First-principles data

Q: What does r2SCAN give for ordered ZnS0.2Se0.8 (R3m, rhombohedral) (+2.4% (11-20) biaxial strain, out-of-plane dimension fixed) (remark: without LO-TO splitting)?
A: The top optical phonon is 297 cm⁻¹.

In experiments on unstrained Mg2Si (Fm-3m), the highest zone-centre phonon is 266.9 cm⁻¹ (300 K, infrared-active TO mode).
Q: What does PBEsol give for cubic dimagnesium silicide (-1.2% uniaxial deformation along [001]) (remark: without LO-TO splitting)?
A: The top optical phonon is 286 cm⁻¹.

Task: estimate the r2SCAN result for ordered Cd0.4Zn0.6Se0.8Te0.2 (R3m, rhombohedral) (remark: without LO-TO splitting).
Answer: top optical phonon 233 cm⁻¹

Q: What does r2SCAN give for CdCu2Se4Si (Pmn2_1, orthorhombic) (+4.5% shear, axes [100] and [001]) (remark: without LO-TO splitting)?
A: The top optical phonon is 413 cm⁻¹.

Q: What does LDA give for AsSiTe2Zr2 (P-4m2, tetragonal) ((001)-plane biaxial strain: +2.25%) (remark: without LO-TO splitting)?
A: The top optical phonon is 335 cm⁻¹.

Task: estimate the r2SCAN result for ordered MgLaAgSi1.5Ge0.5 (C2, monoclinic) (remark: without LO-TO splitting).
Answer: top optical phonon 411 cm⁻¹

Q: What does SevenNet-0 (machine-learned potential) give for Ba3Hf2O7 (I4/mmm, tetragonal) (remark: without LO-TO splitting)?
A: The top optical phonon is 667 cm⁻¹.

Q: What does r²SCAN+rVV10 give for As2GeTe4 (R-3m, rhombohedral) (-1.2% uniaxial deformation along [1-100]) (remark: without LO-TO splitting)?
A: The top optical phonon is 202 cm⁻¹.

Q: What does PBEsol give for ordered Cs0.75K0.25HO (P1, triclinic) (remark: without LO-TO splitting)?
A: The top optical phonon is 3331 cm⁻¹.

Task: estimate the HSE06 result for Cu2SrZr (P4/mmm, tetragonal) (remark: without LO-TO splitting).
Answer: top optical phonon 164 cm⁻¹

Q: What does PBEsol give for Au7Pd (Fm-3m, cubic) (remark: without LO-TO splitting)?
A: The top optical phonon is 168 cm⁻¹.

Task: estimate the r2SCAN result for ordered MgS0.2Se0.2Te0.6 (R3m, rhombohedral) (-0.8% uniaxial deformation along [0001]) (remark: without LO-TO splitting).
Answer: top optical phonon 373 cm⁻¹